Calculated properties

CuIrNbRu in #47 was studied in revTPSS, where its N(E) within ~0.2 eV of EF equals 0.914 states/eV per atom and its ⟨vF⟩ equals 2.865 10⁵ m/s. Al3In2N3P2 in #160 (ε_[0001] = +3%, uniaxial) was studied in r²SCAN, where its N(E) within ~0.2 eV of EF equals 0.080 states/eV per atom, its strain energy equals 10.21 meV/atom and its uniaxial stress (tension positive) equals 6.995 GPa. FeGeOS in #129 was studied in PBEsol+SOC, where its N(E) within ~0.2 eV of EF equals 0.568 states/eV per atom, its largest local spin magnetic moment μ_spin equals 3.218 Bohr magnetons and its maximum magnitude of the site-projected orbital moment equals 0.068 Bohr magnetons. CoPdPt4 in #47 (at the lattice parameters of PdCoNi4) was studied in GGA-PBEsol, where its N(E) within ~0.2 eV of EF equals 1.145 states/eV per atom, its DOS spin polarization near EF equals -2.27 %, its largest local spin magnetic moment μ_spin equals 1.260 Bohr magnetons, its magnetocrystalline anisotropy K per atom (K > 0 for an easy axis) equals 0.027 meV/atom, its Ku equals 0.382 MJ/m³ and its μ_orb of the most magnetic element equals -0.010 Bohr magnetons. Within r²SCAN, Hf3Sn in #223 is found to have a N(E) within ~0.2 eV of EF of 1.144 states/eV per atom, a G_VRH of 42.71 GPa, a Hill-averaged Young's modulus of 114.4 GPa, an elastic constant C11 of 232.9 GPa, an elastic constant C12 of 60.87 GPa and an elastic constant C44 of 25.63 GPa. Within rev-vdW-DF2, Hf2VW3 in #123 (at the lattice parameters of Ta2VW3) is found to have a N(E) within ~0.2 eV of EF of 1.270 states/eV per atom. BaMgNi5P2 in #123 was studied in mBEEF, where its N(E) within ~0.2 eV of EF equals 0.630 states/eV per atom. Within optB88-vdW, Ta3Cr2 in I4/mmm (on the lattice of V3Cr2) is found to have a N(E) within ~0.2 eV of EF of 0.684 states/eV per atom. Within HSE, HfPd4Al3 in R-3m (-3% biaxial strain in the (0001) plane) is found to have a N(E) within ~0.2 eV of EF of 0.411 states/eV per atom. Sb3Sn in #166 (ε_[11-20] = +1%, uniaxial) was studied in GGA-PBEsol, where its N(E) within ~0.2 eV of EF equals 0.384 states/eV per atom, its strain energy equals 0.498 meV/atom and its uniaxial stress (tension positive) equals 0.529 GPa. Ni3PtSi2 in #187 (at 1.5 gigapascals) was studied in SCAN, where its N(E) within ~0.2 eV of EF equals 0.518 states/eV per atom. Au5CaGe2 in #71 was studied in OFR2, where its N(E) within ~0.2 eV of EF equals 0.318 states/eV per atom. Within GGA-PBEsol, AlB2-type CrB2 in P6/mmm is found to have a N(E) within ~0.2 eV of EF of 0.870 states/eV per atom, a ⟨vF⟩ of 2.685 10⁵ m/s, a DOS spin polarization near EF of 56.43 %, a G_VRH of 142.6 GPa, a Hill-averaged Young's modulus of 362.0 GPa and an elastic constant C11 of 595.3 GPa. In experiments on CrB2 (P6/mmm), the shear modulus is 175 GPa (single crystal, 300 K, rectangular parallelepiped resonance), the Young's modulus is 540 GPa and the C11 is 583.7 GPa (single crystal, 300 K, rectangular parallelepiped resonance). Pd2AuAgSn4 in P-3m1 was studied in DFT-LDA, where its N(E) within ~0.2 eV of EF equals 0.378 states/eV per atom. BiEuLi in #194 (at the lattice parameters of LiBaBi) was studied in LDA (VWN) (remark: doubtful), where its N(E) within ~0.2 eV of EF equals 0.742 states/eV per atom. Ti4Mo3 in Cm (at 15 GPa) was studied in GGA-PBEsol, where its N(E) within ~0.2 eV of EF equals 1.119 states/eV per atom.